NaIrO3 (space group Cmcm), (010) surface by r2SCAN+rVV10 → surface energy γ 0.91 J/m²
CsCl-type TiCo by r2SCAN+rVV10 → rigidity modulus 91 GPa, Young modulus 231 GPa [measured: shear modulus 54 GPa, Young's modulus 143 GPa]